formula; space group; case; functional; remark; result; experiment
molybdenum trisulphide; #74; -; TASK; -; "optical reflectance for 589 nm light 39.99 %; index of refraction at 589 nm 1.810; optical constant k at λ = 589 nm 2.042; index of refraction at 193 nm 1.707; optical constant k at λ = 193 nm 1.407"; -
wurtzite-stannite Cu₂HgGeS₄; #31; -; optB88-vdW; doubtful: the gap is so narrow that the bands may be crossed or inverted; calculated E_g 0.11 eV; band gap = 1.6 eV (high-temperature orthorhombic)
ZrTiSnS₆; #146; +2% biaxial strain in the (0001) plane; HSE06+D3; -; volume per atom 22.8 Å3/atom; -
LaClAt₂; #160; -; LDA (VWN); -; calculated E_g 1.87 eV; -
Sr₄PbSnS₆; #12; -; GLLB-SC; doubtful; m_e* 0.27 mₑ; -
Y₄Ag₂ZnGa; #166; -; HSE06 hybrid DFT; -; heat of formation -0.46 eV atom⁻¹; -
nickel dioxide; #186; -; r2SCAN+rVV10; -; volume per atom 9.6 Å3/atom; -
Gd2S3-type Y2O3; Pnma; +1.6% biaxial strain in the (001) plane, other dimensions held; DFT (PBEsol); -; m_e* 0.70 mₑ; -
Pt₂PdNi₃; #10; on the lattice of Co2PdNi3; r2SCAN meta-GGA; -; magnetization M 0.52 μB/atom; -
ScAl₆GaN₈; #156; +2.4% uniaxial strain along [0001]; DFT (PBEsol); -; "lowest photon energy hν with α ≥ 10 μm⁻¹ 3.756 eV; optical reflectance for 589 nm light 17.20 %; index of refraction at 589 nm 2.417; optical constant k at λ = 589 nm 0.000; index of refraction at 193 nm 2.786; optical constant k at λ = 193 nm 1.341"; -
CdI2-type silicon disulfide; #164; -; HSE12s; -; calculated E_g 2.23 eV; -
Pb₃Mg₅S₈; #156; -; PET-OMat-S (machine-learned potential); -; heat of formation -1.01 eV atom⁻¹; -
Cu₄Zr₂Te₅S; #8; +4.5% biaxial strain in the (001) plane; r2SCAN meta-GGA; -; volume per atom 25.9 Å3/atom; -
C₁₀H₇I₂NO₃S; #2; -; SevenNet-0+D3(BJ) (machine-learned potential); doubtful: it relaxed to a cell whose proportions differ from the given one's by over 8%; volume per atom 12.8 Å3/atom; -
K₄Cu₂AsSb; #38; -; rev-vdW-DF2; -; reciprocal of the direction-averaged inverse hole effective mass 1.472 mₑ; -
Mo2S2SeTe; P3m1; -2% biaxial strain in the (0001) plane; DFT-LDA; -; calculated smallest valence-to-conduction band gap at the same k-point 1.239 eV; -
Pb₃MgS₄; #123; +2% biaxial strain in the (001) plane; HSE06 hybrid DFT; -; volume per atom 25.6 Å3/atom; -
Sn2S; P63/mmc; -; WC; -; mean density of states in a window of roughly ±0.2 eV centred on E_F 0.390 states/eV per atom; -
ZnBi₂; #191; -; SevenNet-0 (machine-learned potential); doubtful: it relaxed to a cell whose proportions differ from the given one's by over 8%; wavenumber of the lowest-lying optical phonon at the Brillouin zone centre (negative if imaginary) -40.77 cm^-1; -
NiAs-type magnesium telluride; #194; +1.5% biaxial strain in the (0001) plane; DFT (PBEsol); -; volume per atom 26.3 Å3/atom; unstrained MgTe (P63mc): volume = 33.00 Å³/atom (diffraction)
NaScSSe; #160; -; r2SCAN meta-GGA; -; volume per atom 21.5 Å3/atom; -
ordered Mg₀.₅Hg₀.₅Se; #122; -; DFT (PBEsol); -; heat of formation -0.69 eV atom⁻¹; -
Ga2SbBi; P-4m2; -; DFT-LDA; -; "modulus of rigidity (Hill average) 26.40 GPa; VRH Young's modulus 67.23 GPa; second-order elastic constant C11 88.63 GPa; second-order elastic constant C12 22.60 GPa; second-order elastic constant C13 36.89 GPa; second-order elastic constant C33 74.60 GPa"; -
VPt₂Se₃Te₃; #156; -; DFT-LDA; -; "mean density of states in a window of roughly ±0.2 eV centred on E_F 0.454 states/eV per atom; spin polarization around the Fermi energy 64.53 %; largest on-site spin moment 1.546 μB"; -